Computed values

1. CsNbB2O6 (Pmn21), r2SCAN-optimized structure: DD-r²SCANH with spin-orbit coupling calculated smallest valence-to-conduction band separation at the same k-point 6.73 eV
2. rock-salt SnTe (Fm-3m), on the r2SCAN+rVV10 structure: HISS calculated smallest valence-to-conduction band separation at the same k-point 0.26 eV [experiment: band gap 0.3 eV (rock-salt, 0 K, direct)]
3. Ag4V2O7 (Pbca): PBE+U (remark: it relaxed far from the starting structure) calculated smallest valence-to-conduction band separation at the same k-point 1.17 eV
4. CsSc(SeO3)2 (Pnma), r2SCAN-optimized structure: B3LYP (remark: it relaxed far from the starting structure) calculated smallest valence-to-conduction band separation at the same k-point 6.24 eV [experiment: optical gap 5.2 eV (298 K, UV-vis diffuse reflectance)]
5. chalcopyrite CdGeP2 (I-42d), r2SCAN-optimized structure: G0W0@r²SCAN calculated smallest valence-to-conduction band separation at the same k-point 1.65 eV [experiment: band gap 1.8 eV]
6. SrHI3O9 (P21/c): r²SCAN+D4 calculated smallest valence-to-conduction band separation at the same k-point 3.66 eV
7. BSb (F-43m), on the r2SCAN structure: HISS calculated smallest valence-to-conduction band separation at the same k-point 3.94 eV
8. chalcopyrite LiInTe2, geometry from r2SCAN plus rVV10 nonlocal correlation: CAM-B3LYP calculated smallest valence-to-conduction band separation at the same k-point 4.73 eV [experiment: band gap 1.46 eV (chalcopyrite)]
9. spinel CdIn2S4, r2SCAN-optimized structure: LC-ωPBE calculated smallest valence-to-conduction band separation at the same k-point 7.27 eV [experiment: smallest direct gap 2.47 eV (300 K, photovoltaic effect)]
10. CoBr2 (P-3m1): B3LYP (remark: it relaxed far from the starting structure) calculated smallest valence-to-conduction band separation at the same k-point 3.99 eV [experiment: CoBr2 (P-3m1): band gap 3.0 eV (film, 1 layer, scanning tunnelling spectroscopy)]
11. CsBiGeS4 (P21/c): HSE06, corrected for spin-orbit coupling calculated smallest valence-to-conduction band separation at the same k-point 2.58 eV
12. ZnAs (Pbca): B3LYP calculated smallest valence-to-conduction band separation at the same k-point 1.40 eV
13. elpasolite Cs2NaFeCl6, at the r2SCAN+U+rVV10 geometry: HISS calculated smallest valence-to-conduction band separation at the same k-point 3.89 eV [experiment: optical gap 2.1 eV (roughly, at room temperature, by optical absorption and photoluminescence, on a single crystal)]
14. Cr2SiO4 (Fddd): r²SCAN0 calculated smallest valence-to-conduction band separation at the same k-point 5.23 eV
15. RbBiGeS4 (P21/c), geometry from r2SCAN plus rVV10 nonlocal correlation: HISS calculated smallest valence-to-conduction band separation at the same k-point 3.04 eV
16. PbSiO3 (P2/c): HSE06, corrected for spin-orbit coupling calculated smallest valence-to-conduction band separation at the same k-point 4.15 eV
17. AuTeI (P21/c), geometry from r2SCAN plus rVV10 nonlocal correlation: G0W0@PBE calculated smallest valence-to-conduction band separation at the same k-point 1.45 eV [experiment: optical gap 0.9 eV (approximate value, spectral reflectance)]
18. Ge: PBE0 calculated smallest valence-to-conduction band separation at the same k-point 1.30 eV
19. Na2Be4(B2O5)(BO3)2 (P1): B3LYP calculated smallest valence-to-conduction band separation at the same k-point 7.07 eV
20. h-YInO3: HSE06+D3 calculated smallest valence-to-conduction band separation at the same k-point 4.00 eV
21. Ag6Mo10O33 (P-1): HSEsol (remark: it relaxed far from the starting structure) calculated smallest valence-to-conduction band separation at the same k-point 3.37 eV
22. tetragonal BaC2: optB86b-vdW calculated smallest valence-to-conduction band separation at the same k-point 2.25 eV
23. beta-NaFeO2: PBE0 calculated smallest valence-to-conduction band separation at the same k-point 5.47 eV
24. Th3P4-type Zr3N4, r2SCAN-optimized structure: LC-ωPBE calculated smallest valence-to-conduction band separation at the same k-point 6.31 eV [experiment: band gap 1.6 eV (cubic (c-Zr3N4))]
25. cotunnite-type CaH2 (Pnma): DFT-PBEsol calculated smallest valence-to-conduction band separation at the same k-point 3.55 eV
26. La2O2Te (I4/mmm): MS2 calculated smallest valence-to-conduction band separation at the same k-point 2.42 eV
27. RbSc(SeO3)2 (P63mc), r2SCAN-optimized structure: DD-RSH-CAM with spin-orbit coupling calculated smallest valence-to-conduction band separation at the same k-point 8.17 eV [experiment: optical gap 4.9 eV (298 K, UV-vis diffuse reflectance)]
28. orthorhombic SiSe2 (Ibam), on the r2SCAN+rVV10 structure: CAM-B3LYP calculated smallest valence-to-conduction band separation at the same k-point 5.67 eV
29. CuNb3O8 (P21/c), on the r2SCAN structure: hybrid DFT (HSE06) calculated smallest valence-to-conduction band separation at the same k-point 1.86 eV [experiment: smallest direct gap 1.45 eV (powder, optical absorption edge)]
30. green phase BaHo2CuO5: PBE0 (remark: 4f levels left out) calculated smallest valence-to-conduction band separation at the same k-point 4.55 eV
31. fluorite-type BaF2: B3LYP calculated smallest valence-to-conduction band separation at the same k-point 8.94 eV [experiment: smallest direct gap 11.0 eV (fluorite, single crystal, Γ15-Γ1 interband transition, above exciton peak, reflection spectra)]
32. Rh2O3 (R-3c), r2SCAN-optimized structure: evGW0 calculated smallest valence-to-conduction band separation at the same k-point 1.93 eV [experiment: Rh2O3 (III, Pbca): band gap 1.2 eV]